First-principles data

Compound, Symmetry, Case, Method, Remark, Volume [Å³/atom], experiment
PdNiGe₂, Pmc2₁, -4.5% biaxial strain in the (001) plane, GGA-PBEsol, -, 14.0, -
GaAlSb₂, R3m, -2.25% uniaxial strain along [0001], LDA, -, 27.7, -
BiP4TaO10, Pc, -, MACE-MPA-0 (machine-learned potential), -, 15.4, -
CaSbCl, Fmmm, -, PET-MAD-S 1.6 (machine-learned potential), -, 27.3, -
Sr₂PtTeO₆, I4/m, -0.75% biaxial strain in the (100) plane, SevenNet-l3i5 (machine-learned potential), -, 13.8, -
AgNO₂, Imm2, +1.2% uniaxial strain along [100], r2SCAN+D4, -, 13.0, unstrained AgNO2 (Imm2): volume = 14.10 Å³/atom (diffraction)
CrRuAs₂, Pmc2₁, -, MACE-MPA-0 (machine-learned potential), -, 15.2, -
HfZrGe2O8, I-4, +1% biaxial strain in the (001) plane, GGA-PBE, -, 10.8, -
MgZnSnO₄, Imma, +2.4% biaxial strain in the (001) plane, SevenNet-l3i5 (machine-learned potential), -, 12.0, -
wurtzite InAs, P63mc, -, GGA-PBE, -, 29.6, InAs (F-43m): volume = 27.79 Å³/atom (diffraction)
18R-ZnS, -, +1.5% biaxial strain in the (0001) plane, PET-MAD-S 1.6 (machine-learned potential), -, 20.0, "unstrained ZnS (10-layer polytype, P63mc): volume = 19.76 Å³/atom (diffraction)"
Bi₂MnO₂F₅, P-1, -, PBE+U, -, 13.7, -
HfMo, P-6m2, -, GGA-PBEsol, -, 18.4, -
HfTi₃Si₄, Pm, +2% biaxial strain in the (001) plane, GGA-PBEsol, -, 15.4, -
LuYO₃, P3m1, -, GGA-PBE, -, 13.2, -
Sn₂NF₄Br, Pmmm, -, PBE+D3(BJ), -, 22.2, -
TaTi₃N₄, P-3m1, -, GGA-PBE, -, 10.2, -
rock salt InN, Fm-3m, -, GFN1-xTB (tight binding), -, 14.3, InN (P63mc): volume = 15.39 Å³/atom (diffraction)
MgIn₂HfO₆, P-3m1, +2.25% uniaxial strain along [11-20], PET-MAD-S 1.6 (machine-learned potential), -, 12.8, -
Ca₂Al₃As₃, P4mm, -, SevenNet-0 (machine-learned potential), -, 21.2, -
Mo4S5Se3, P3m1, -1.2% biaxial strain in the (0001) plane, GFN1-xTB (tight binding), doubtful: it relaxed to a cell whose proportions differ from the given one's by over 8%, 18.4, -
TiNbCo4, Pmma, +1.6% biaxial strain in the (010) plane, PET-OMat-S (machine-learned potential), -, 12.7, -
tetragonal Nb₅Ge₃, -, -, GGA-PBEsol, -, 16.3, -
Cd₂SSe, P-4m2, +2% uniaxial strain along [100], Stillinger-Weber (force field), -, 26.5, -